Within GGA-PBEsol, TiNbC2 in P4/mmm, #123 is found to have a bulk modulus K of 296 GPa.
SnCu2 in I4/mmm, #139 was studied in GGA-PBEsol, where its bulk modulus K equals 112 GPa.
Within GGA-PBEsol, LiAlSi in F-43m is found to have a bulk modulus K of 66 GPa.
ordered Zn0.25Hg0.75Se in P-43m, #215 was studied in GGA-PBEsol, where its bulk modulus K equals 54 GPa.
Within GGA-PBEsol, akimotoite (magnesium metasilicate) in R-3, #148 (external pressure of 12 GPa) is found to have a bulk modulus K of 255 GPa. Experimentally, MgSiO3 (ilmenite, R-3) at ambient pressure has a bulk modulus of 212 GPa (adiabatic).
Within GGA-PBEsol, Cu3Ir in Pm-3m, #221 is found to have a bulk modulus K of 223 GPa.
BaAuSb in P6_3/mmc, #194 was studied in GGA-PBEsol, where its bulk modulus K equals 52 GPa.
Within GGA-PBEsol, vacancy-ordered double perovskite cesium hexachlorotungstate(IV) is found to have a bulk modulus K of 12 GPa.
ordered CuI0.25Cl0.75 in P-43m, #215 was studied in PET-OMAD-S (machine-learned potential), where its bulk modulus K equals 57 GPa.
Within GGA-PBEsol, defect chalcopyrite CdIn2Te4 in I-4 is found to have a bulk modulus K of 26 GPa.
Within GGA-PBEsol, rock-salt titanium nitride (external pressure of 10 GPa) is found to have a bulk modulus K of 344 GPa. As measured, TiN (Fm-3m) at ambient pressure has a bulk modulus of 292 GPa.
Within GGA-PBEsol, fluorite-type strontium chloride in Fm-3m, #225 (external pressure of 1 GPa) is found to have a bulk modulus K of 43 GPa. In the lab, SrCl2 (fluorite, Fm-3m) at ambient pressure shows a bulk modulus of 37.04 GPa (single crystal, 300 K, isothermal, resonance).
WN in P63/mmc was studied in GGA-PBEsol, where its bulk modulus K equals 393 GPa. Experiment gives WN (P-6m2) a bulk modulus of 383 GPa.
Within GGA-PBEsol, ScAl2N3 in I-4m2, #119 (under uniaxial strain of -1% in the [110] direction) is found to have a bulk modulus K of 181 GPa.
Within PET-OMAD-S (machine-learned potential), aluminium sulfide in R-3c, #167 is found to have a bulk modulus K of 100 GPa.
Within GGA-PBEsol, potassium arsenide in P6_3/mmc, #194 is found to have a bulk modulus K of 14 GPa.
CsCl-type GaRu was studied in GGA-PBEsol, where its bulk modulus K equals 228 GPa.
Within PET-OMAD-S (machine-learned potential), Zn2STe in P3m1 is found to have a bulk modulus K of 59 GPa.
ordered GaP0.5As0.5 in R-3m, #166 was studied in GGA-PBEsol, where its bulk modulus K equals 90 GPa.
Within LDA, ZrScCo4Si4 in Cmmm is found to have a bulk modulus K of 196 GPa.
inverse perovskite Ti3InN was studied in GGA-PBEsol, where its bulk modulus K equals 167 GPa.
Within PET-OMAD-S (machine-learned potential), Pd3Rh in Pm-3m, #221 is found to have a bulk modulus K of 210 GPa.
Within PET-OMAD-S (machine-learned potential), NaCl-type scandium bismuthide is found to have a bulk modulus K of 59 GPa.
YScIn2N4 in R-3m, #166 was studied in GGA-PBEsol, where its bulk modulus K equals 184 GPa.
Within PET-OMAD-S (machine-learned potential), rock-salt LiCl in Fm-3m (at 2.5 GPa) is found to have a bulk modulus K of 43 GPa. As measured, LiCl (rocksalt, Fm-3m) at ambient pressure has a bulk modulus of 29.8 GPa (293 K).
HfCu2Al in Fm-3m (on the lattice of TiCu2Al) was studied in GGA-PBEsol, where its bulk modulus K equals 213 GPa.
Within GGA-PBEsol, rock-salt lanthanum arsenide in Fm-3m, #225 is found to have a bulk modulus K of 71 GPa. Experimentally, it has a bulk modulus of 92 GPa.
alpha-tantalum hemicarbide in P-3m1, #164 (external pressure of 3 GPa) was studied in PET-OMAD-S (machine-learned potential), where its bulk modulus K equals 246 GPa.
Within PET-OMAD-S (machine-learned potential), CdS in P63mc is found to have a bulk modulus K of 60 GPa. Measurements on CdS (hexagonal, P63mc) find a bulk modulus of 59 GPa (293 K, polycrystal average from single-crystal data).
Within GGA-PBEsol, SrGaSiH in P3m1, #156 is found to have a bulk modulus K of 55 GPa.
titanium carbide in Fm-3m, #225 (keeping the ZrC lattice) was studied in GGA-PBE, where its bulk modulus K equals 76 GPa. Experiment gives unstrained TiC (NaCl structure, Fm-3m) a bulk modulus of 242 GPa (from elastic constants).
Heusler LiPd2Si was studied in GGA-PBEsol, where its bulk modulus K equals 159 GPa.